Simulation summary

Calculations on ordered Ge₀.₇₅Si₀.₂₅ (#115) with GGA-PBEsol yield a unit-cell edge length a of 3.975 Å, a cell length c of 5.614 Å, a calculated density of 4.604 g cm⁻³, an average nearest-neighbor distance of 2.424 Å, a shortest Ge–neighbor distance in the first coordination shell of 2.415 Å and a longest Ge–X distance (X = first-shell neighbor) of 2.452 Å.
With r²SCAN, we obtain for the Na-Ga compound Na₉Ga₄ (#63) (at 3 GPa) a unit-cell edge length a of 5.119 Å, a unit cell dimension b of 8.869 Å, a cell length c of 25.91 Å, a calculated density of 2.743 g cm⁻³, an average nearest-neighbor distance of 2.784 Å and a shortest Na–neighbor distance in the first coordination shell of 2.876 Å.
With PBE+D3(BJ), we obtain for ordered MoS₀.₅Se₁.₅ (#156) a unit-cell edge length a of 3.242 Å, a cell length c of 25.09 Å, a calculated density of 6.702 g cm⁻³, an average nearest-neighbor distance of 2.485 Å, a shortest Se–neighbor distance in the first coordination shell of 2.518 Å and a longest Se–X distance (X = first-shell neighbor) of 2.528 Å.
Calculations on ScTaO4 (Pmn21) with GGA-PBEsol yield a unit-cell edge length a of 3.913 Å, a unit cell dimension b of 6.320 Å, a cell length c of 9.384 Å, a calculated density of 4.149 g cm⁻³ and an average nearest-neighbor distance of 1.908 Å.
Calculations on ordered ZnS₀.₈₇₅Se₀.₁₂₅ (#156) with DFT-LDA yield a unit-cell edge length a of 3.765 Å, a cell length c of 24.64 Å, a calculated density of 4.537 g cm⁻³, an average nearest-neighbor distance of 2.298 Å, a shortest Se–neighbor distance in the first coordination shell of 2.363 Å and a longest Se–X distance (X = first-shell neighbor) of 2.405 Å.
Calculations on GeTiO₄ (#65) with GGA-PBE yield a unit-cell edge length a of 6.476 Å, a unit cell dimension b of 6.504 Å, a cell length c of 2.917 Å, a calculated density of 4.988 g cm⁻³ and an average nearest-neighbor distance of 1.928 Å.
Calculations on IrCo2 (P3m1) (-0.5% uniaxial strain along [1-100]) with GGA-PBE yield a unit-cell edge length a of 2.635 Å, a cell length c of 12.30 Å, a calculated density of 13.88 g cm⁻³, an average nearest-neighbor distance of 2.527 Å, a shortest Co–neighbor distance in the first coordination shell of 2.459 Å and a longest Co–X distance (X = first-shell neighbor) of 2.648 Å.
With GGA-PBE, we obtain for alpha-quartz-type FePO₄ (remark: not the ground state) a unit-cell edge length a of 5.204 Å, a cell length c of 11.51 Å, a calculated density of 2.784 g cm⁻³ and an average nearest-neighbor distance of 1.603 Å. In experiments on it, a = 5.027, c = 11.25 Å (berlinite type (alpha-FePO4), powder XRD) and the density is 3.02 g/cm³ (α, trigonal).
Calculations on WTaSSe₃ (#156) (-1.2% biaxial strain in the (11-20) plane) with rVV10 yield a unit-cell edge length a of 3.369 Å, a cell length c of 12.63 Å, a calculated density of 8.405 g cm⁻³, an average nearest-neighbor distance of 2.549 Å, a shortest Ta–neighbor distance in the first coordination shell of 2.598 Å and a longest Ta–X distance (X = first-shell neighbor) of 2.613 Å.
With r²SCAN, we obtain for TiHfSrBaO₆ (#8) (+1% uniaxial strain along [001]) a unit-cell edge length a of 9.921 Å, a unit cell dimension b of 5.703 Å, a cell length c of 5.777 Å, a calculated density of 6.839 g cm⁻³, an average nearest-neighbor distance of 2.152 Å and a shortest Ba–neighbor distance in the first coordination shell of 2.829 Å.
Calculations on geikielite (TiMgO₃) (at 2.5 GPa) with r²SCAN yield a unit-cell edge length a of 5.036 Å, a cell length c of 13.78 Å, a calculated density of 3.956 g cm⁻³ and an average nearest-neighbor distance of 1.900 Å. Experiment gives TiMgO3 (R-3) at ambient pressure a density of 4 g/cm³. Experiment gives TiMgO3 (geikielite, R-3) at ambient pressure a = 5.086 Å.
Calculations on Zr3Si3N8 (C2) (at 12 GPa) with r²SCAN yield a unit-cell edge length a of 9.089 Å, a unit cell dimension b of 7.266 Å, a cell length c of 6.619 Å, a calculated density of 4.990 g cm⁻³, an average nearest-neighbor distance of 1.780 Å and a shortest N–neighbor distance in the first coordination shell of 1.689 Å.
Calculations on TaGaCGe (#156) (-2% biaxial strain in the (0001) plane) with GGA-PBE yield a unit-cell edge length a of 3.281 Å, a cell length c of 14.59 Å, a calculated density of 8.185 g cm⁻³, an average nearest-neighbor distance of 2.209 Å, a shortest Ga–neighbor distance in the first coordination shell of 1.966 Å and a longest Ga–X distance (X = first-shell neighbor) of 2.642 Å.
With GGA-PBEsol, we obtain for NaNbO3 (R3m) (+1.6% uniaxial strain along [0001]) a unit-cell edge length a of 5.543 Å, a cell length c of 6.994 Å, a calculated density of 4.387 g cm⁻³, an average nearest-neighbor distance of 2.000 Å, a shortest Na–neighbor distance in the first coordination shell of 2.514 Å and a longest Na–X distance (X = first-shell neighbor) of 2.514 Å. When unstrained NaNbO3 (orthorhombic, Pbcm) is measured, the density is 4.55 g/cm³.
Calculations on NbTaLiAgO₆ (#146) (-2% uniaxial strain along [0001]) with GGA-PBE yield a unit-cell edge length a of 5.460 Å, a cell length c of 13.78 Å, a calculated density of 6.787 g cm⁻³, an average nearest-neighbor distance of 1.985 Å, a shortest Li–neighbor distance in the first coordination shell of 2.179 Å and a longest Li–X distance (X = first-shell neighbor) of 2.314 Å.
With GGA-PBEsol, we obtain for Sc3In2AlN6 (C2/m) a unit-cell edge length a of 10.54 Å, a unit cell dimension b of 3.174 Å, a cell length c of 8.890 Å, a calculated density of 5.871 g cm⁻³, an average nearest-neighbor distance of 2.180 Å and a cell angle beta (conventional cell) of 115.2 degrees.
With r²SCAN, we obtain for ordered Sn₀.₂₅Ge₀.₃₇₅Si₀.₃₇₅ (#6) a unit-cell edge length a of 6.785 Å, a unit cell dimension b of 4.088 Å, a cell length c of 7.084 Å, a calculated density of 4.560 g cm⁻³, an average nearest-neighbor distance of 2.456 Å and a cell angle beta (conventional cell) of 90.01 degrees.
Calculations on tetragonal scheelite NaO₄I (at 3 GPa) with GGA-PBE yield a unit-cell edge length a of 5.292 Å, a cell length c of 11.75 Å, a calculated density of 4.317 g cm⁻³, an average nearest-neighbor distance of 1.912 Å, a shortest I–neighbor distance in the first coordination shell of 1.798 Å and a longest I–X distance (X = first-shell neighbor) of 1.798 Å. Experimentally, NaO4I (scheelite type, I41/a) at ambient pressure has a = 5.32, c = 11.93 Å and a density of 4.174 g/cm³ (single crystal, X-ray density, X-ray diffraction).
With GGA-PBEsol, we obtain for cobalt nickel silicide (Co₃NiSi₈) (#65) a unit-cell edge length a of 7.518 Å, a unit cell dimension b of 10.65 Å, a cell length c of 3.764 Å, a calculated density of 5.069 g cm⁻³, an average nearest-neighbor distance of 2.294 Å and a shortest Ni–neighbor distance in the first coordination shell of 2.322 Å.
With PBE+U, we obtain for calcium cobalt iridium oxide (CaCo₃Ir₄O₁₂) (#204) a unit-cell edge length a of 7.577 Å.
With GGA-PBE, we obtain for praseodymium nickel gallium germanide (Pr₄Ni₂GaGe₄) (#12) a unit-cell edge length a of 16.05 Å, a unit cell dimension b of 4.328 Å, a cell length c of 7.186 Å and a cell angle beta (conventional cell) of 107.1 degrees.
Calculations on molybdenum oxide (MoO₂) (#225) with GGA-PBEsol yield a unit-cell edge length a of 4.900 Å and a ⟨d⟩ from the Mo site to its 8 NNs of 2.122 Å.
Calculations on ordered GaP₀.₂As₀.₈ (#82) (-1.5% biaxial strain in the (001) plane) with GGA-PBE yield a unit-cell edge length a of 8.873 Å, a cell length c of 5.769 Å, a calculated density of 4.966 g cm⁻³, an average nearest-neighbor distance of 2.427 Å, a shortest As–neighbor distance in the first coordination shell of 2.466 Å and a longest As–X distance (X = first-shell neighbor) of 2.475 Å.
Calculations on B₅N₄P (#160) (-4.5% biaxial strain in the (0001) plane) with GGA-PBE yield a unit-cell edge length a of 2.561 Å, a cell length c of 34.49 Å, a calculated density of 3.588 g cm⁻³, an average nearest-neighbor distance of 1.589 Å, a shortest N–neighbor distance in the first coordination shell of 1.538 Å and a longest N–X distance (X = first-shell neighbor) of 1.586 Å.
Calculations on anti-K2NiF4-type Ca₄P₂O with DFT-LDA yield a unit-cell edge length a of 4.410 Å, a cell length c of 14.73 Å, a calculated density of 2.763 g cm⁻³, an average nearest-neighbor distance of 2.476 Å, a shortest O–neighbor distance in the first coordination shell of 2.205 Å and a longest O–X distance (X = first-shell neighbor) of 2.205 Å. In experiments on it, a = 4.497 Å.
Calculations on Ga4PAs2Sb (Amm2) (+1% uniaxial strain along [010]) with GGA-PBE yield a unit-cell edge length a of 4.106 Å, a unit cell dimension b of 8.311 Å, a cell length c of 11.57 Å, a calculated density of 4.891 g cm⁻³, an average nearest-neighbor distance of 2.470 Å and a shortest Sb–neighbor distance in the first coordination shell of 2.591 Å.
Calculations on copper cadmium tin oxide (Cu₂CdSnO₄) (#164) (+1.2% biaxial strain in the (0001) plane) with GGA-PBEsol yield a unit-cell edge length a of 3.452 Å, a cell length c of 11.39 Å, a calculated density of 5.967 g cm⁻³, an average nearest-neighbor distance of 1.900 Å, a shortest Cu–neighbor distance in the first coordination shell of 1.752 Å and a longest Cu–X distance (X = first-shell neighbor) of 1.845 Å.
With DFT-LDA, we obtain for indium aluminum selenide (InAlSe₃) (#194) a unit-cell edge length a of 4.129 Å, a cell length c of 15.94 Å, a calculated density of 5.344 g cm⁻³ and an average nearest-neighbor distance of 2.535 Å.
Calculations on matlockite-type BaFI (P4/nmm) with GGA-PBEsol yield a unit-cell edge length a of 4.596 Å, a cell length c of 7.879 Å, a calculated density of 5.652 g cm⁻³, an average nearest-neighbor distance of 2.957 Å, a shortest Ba–neighbor distance in the first coordination shell of 2.663 Å and a longest Ba–X distance (X = first-shell neighbor) of 2.663 Å. Experimentally, it has a = 4.654, c = 7.962 Å (diffraction). Experimentally, BaFI (P4/nmm) has a density of 5.45 g/cm³ (Eu-doped).
With r²SCAN, we obtain for Cu3Se2 (P-421m) (-1% biaxial strain in the (001) plane) a unit-cell edge length a of 6.268 Å, a cell length c of 4.378 Å, a calculated density of 6.731 g cm⁻³, an average nearest-neighbor distance of 2.437 Å, a shortest Cu–neighbor distance in the first coordination shell of 2.419 Å and a longest Cu–X distance (X = first-shell neighbor) of 2.618 Å. Measurements on unstrained Cu3Se2 (umangite, tetragonal, P-421m) find a = 6.402, c = 4.276 Å and a density of 6.604 g/cm³ (298 K, natural mineral).
With GGA-PBE, we obtain for lead cadmium fluoride (PbCdF₄) (#123) a unit-cell edge length a of 4.027 Å, a cell length c of 5.822 Å, a calculated density of 6.958 g cm⁻³, an average nearest-neighbor distance of 2.444 Å, a shortest Cd–neighbor distance in the first coordination shell of 2.422 Å and a longest Cd–X distance (X = first-shell neighbor) of 2.422 Å.
With GGA-PBE, we obtain for VNCl (#65) (at 6 GPa) a unit-cell edge length a of 6.274 Å, a unit cell dimension b of 8.558 Å, a cell length c of 2.955 Å, a calculated density of 4.203 g cm⁻³, an average nearest-neighbor distance of 2.042 Å and a shortest N–neighbor distance in the first coordination shell of 1.863 Å.